Simulation summary

Calculations on In₂GaSb₂As (No. 8) with MACE-MPA-0 (machine-learned potential) yield a mean atomic volume of 31.7 Å3/atom. Calculations on V_H (q = 0) in ThCu₂H₂ (No. 191) (30-atom cell) with PBEsol yield a near-Fermi-level density of states (DOS, window half-width ≈ 0.4 eV) of 0.498 states/eV per atom. With r2SCAN, we obtain for a neutral N interstitial in ScAlN2 (R-3m) (32-atom cell, from the pure elements) (remark: doubtful) a defect formation enthalpy ΔH_f of 3.71 eV. Calculations on InGaSSe (No. 160) with PBE+D3 yield a formation energy of -0.60 eV/atom. With SevenNet-0 (machine-learned potential), we obtain for BiSb3Se2Te4 (Pm) a mean atomic volume of 32.5 Å3/atom. Calculations on Cd₃SeTe₂ (No. 8) with PBE yield a calculated bandgap energy of 0.32 eV. With PBEsol, we obtain for Sc₃Al₂InN₆ (No. 25) a mean atomic volume of 10.5 Å3/atom. Calculations on the (110) surface of LiRhAl2 (Fm-3m) (8.5 Å film) with PBE yield a work function Φ of 3.79 eV. With PBE, we obtain for the (110) facet of ordered Si₀.₅Ge₀.₅ (No. 15) (9.9 Å film, hydrogen-capped) an electron affinity of 3.40 eV. With PBEsol, we obtain for Ge₂BiSb₃Te₈ (No. 8) a mean atomic volume of 31.9 Å3/atom. Calculations on the (11-20) facet of TiTaC (No. 156) (6.1 Å film) with optB88-vdW yield a work function Φ of 3.59 eV. Calculations on the (100) facet of IrAgSi₂ (No. 31) (7.1 Å film) with r2SCAN (remark: doubtful) yield a work function Φ of 4.70 eV. With PBEsol, we obtain for Ga_Zn in LuNiZnIn (No. 216) (1 in 8) a near-Fermi-level density of states (DOS, window half-width ≈ 0.4 eV) of 0.408 states/eV per atom. Calculations on the (100) facet of LaGeSi (No. 119) (6.4 Å film) with PBE yield a near-Fermi-level density of states (DOS, window half-width ≈ 0.2 eV) of 0.586 states/eV per atom. With r2SCAN+D3(BJ), we obtain for WMo₃S₄Se₄ (No. 156) an a-axis length of 3.234 Å and a c lattice constant of 25.35 Å. Calculations on the (001) facet of fcc silver (10.1 Å film) with PBEsol yield a near-Fermi-level density of states (DOS, window half-width ≈ 0.2 eV) of 0.242 states/eV per atom. With r2SCAN+D3(BJ), we obtain for a sheet of In2TeSe (R3m) (2 layers) (remark: doubtful) an electron affinity of 4.66 eV. With LDA, we obtain for Au_Ag (site 3 of 5) in Ag₅CuSn₂ (No. 6) (20% Au) a near-Fermi-level density of states (DOS, window half-width ≈ 0.4 eV) of 0.262 states/eV per atom. Calculations on Fe_Si (q = 0) (site 1 of 2) in MnFe₂Co₆Si₃ (No. 139) (24-atom cell) with PBE yield a mean radial shift ⟨Δr⟩ of the defect's first neighbours (negative if inward) of 0.026 Å and a greatest distance moved by any host atom of 0.041 Å. Calculations on the (110) facet of CsCl-type LuAu (5.0 Å film) with PBE yield a mean NN distance of 2.903 Å, a slab thickness between the outermost nuclei of 2.407 Å and a shortest interatomic distance of 2.903 Å. Calculations on the (110) facet of ordered Sc₀.₆In₀.₄N (No. 139) (6.8 Å film) with LDA yield an electron affinity of 3.73 eV. With r2SCAN+rVV10, we obtain for the (100) facet of TiPdSi₂ (No. 31) (7.8 Å film) (remark: doubtful: it includes the strain energy of another functional's geometry) a γ_surf of 1.42 J/m². Calculations on the (110) facet of LiSi₂N₃ (No. 36) (9.1 Å film) with HSE06@PBE yield a calculated bandgap energy of 5.00 eV. Experiment gives bulk LiSi2N3 (Cmc21) a band gap of 6.4 eV (powder). Calculations on V_N (q = 0) (next to 1 Al and 3 Ga) in Ga₃ScAl₂N₆ (No. 157) (36-atom cell) with PBE yield a mean radial shift ⟨Δr⟩ of the defect's first neighbours (negative if inward) of -0.042 Å and a greatest distance moved by any host atom of 0.076 Å.